Calculations on WRh7 (Fm-3m) with r²SCAN yield a calculated VBM–CBM gap of 0.0 eV.
Calculations on zinc pyroarsenate (C2/m, No. 12) with r2SCAN+rVV10 yield a calculated VBM–CBM gap of 2.8 eV.
With HSEsol, we obtain for Mg3HgCd8Te12 (P1) a calculated VBM–CBM gap of 1.7 eV.
With HSE, we obtain for SiBr2F2 (C2/c) a calculated VBM–CBM gap of 6.2 eV.
Calculations on RuSi31B16P16 (C2, No. 5) with r²SCAN yield a calculated VBM–CBM gap of 0.8 eV.
With HSE, we obtain for SrAl2Te2Se2 (Cccm, No. 66) a calculated VBM–CBM gap of 2.9 eV.
Calculations on aluminum nitride with evGW0 yield a calculated VBM–CBM gap of 6.6 eV. Measurements on AlN (P63mc) find a band gap of 6.2 eV (2H, 300 K).
With r2SCAN0, we obtain for Ba7Sr8VO16 (R-3m, No. 166) a calculated VBM–CBM gap of 3.6 eV.
With DD-r2SCANH with spin-orbit coupling, we obtain for CuHg2AlS4 (I-4) a calculated VBM–CBM gap of 1.2 eV.
Calculations on strontium (Fm-3m, No. 225) (no spin) with r²SCAN yield a calculated VBM–CBM gap of 0.0 eV. Measurements on Sr (Fm-3m) find a band gap of 0 eV (a metal, no gap).
Calculations on MgInGaO4 (R3m, No. 160) with DD-r2SCANH with spin-orbit coupling yield a calculated VBM–CBM gap of 5.0 eV.
Calculations on manganese(III) metaphosphate (Cc, No. 9) with r2SCAN+U yield a calculated VBM–CBM gap of 1.6 eV.
With r²SCAN, we obtain for UHfZr2N4 (R3m, No. 160) a calculated VBM–CBM gap of 0.0 eV.
Calculations on Mn3O2(BO3) (Pbam, No. 55) with r2SCAN+U yield a calculated VBM–CBM gap of 0.7 eV.
Calculations on ZnAl2Se2S2 (C2) with HSE yield a calculated VBM–CBM gap of 3.5 eV.
With r2SCAN+U, we obtain for CoSnF6 (R-3, No. 148) a calculated VBM–CBM gap of 3.3 eV.
Calculations on half-Heusler HfNiSn (F-43m) with HSE yield a calculated VBM–CBM gap of 0.5 eV. In experiments on HfNiSn (F-43m), the band gap is 0.49 eV (roughly, above 200 K, from the activation of conduction, on a single crystal).
With HSE, we obtain for BaThCl6 (P-6, No. 174) a calculated VBM–CBM gap of 5.3 eV.
With DD-r2SCANH, we obtain for magnesite (magnesium carbonate) (R-3c, No. 167) a calculated VBM–CBM gap of 9.7 eV.
Calculations on Ge32TeSe31 (Pm-3m) with HSE yield a calculated VBM–CBM gap of 0.2 eV.
Calculations on CuIn2PS2 (I-4m2, No. 119) with HSE yield a calculated VBM–CBM gap of 1.0 eV.
Calculations on Bi7Zn16InV8O48 (P1, No. 1) with HSE yield a calculated VBM–CBM gap of 3.9 eV.
With HSE, we obtain for InGaTe3 (Cc) a calculated VBM–CBM gap of 1.4 eV.
Calculations on RbBi5Nb4O18 (Cm, No. 8) with HSE yield a calculated VBM–CBM gap of 4.0 eV.
Calculations on MgZnTeSe (R3m, No. 160) (start: r²SCAN) with GW (G0W0@r2SCAN) yield a calculated VBM–CBM gap of 3.1 eV.
With r²SCAN, we obtain for MnNi7As2 (I4/mmm) a calculated VBM–CBM gap of 0.0 eV.
With r²SCAN, we obtain for Hf3Ga2Sb (Pbcm, No. 57) a calculated VBM–CBM gap of 0.0 eV.
With DD-RSH-CAM with spin-orbit coupling, we obtain for LuGaO3 (P63cm, No. 185) a calculated VBM–CBM gap of 6.0 eV.
With HSE, we obtain for Ra2Nb2O7 (Cmcm) a calculated VBM–CBM gap of 4.0 eV.
With DD-r2SCANH with spin-orbit coupling, we obtain for SrZrSe3 (Pnma) a calculated VBM–CBM gap of 1.0 eV.
With HSE, we obtain for barium azide (P21/m, No. 11) a calculated VBM–CBM gap of 5.1 eV.
Calculations on triazidoheptazine (P63/m, No. 176) with HSE yield a calculated VBM–CBM gap of 3.6 eV.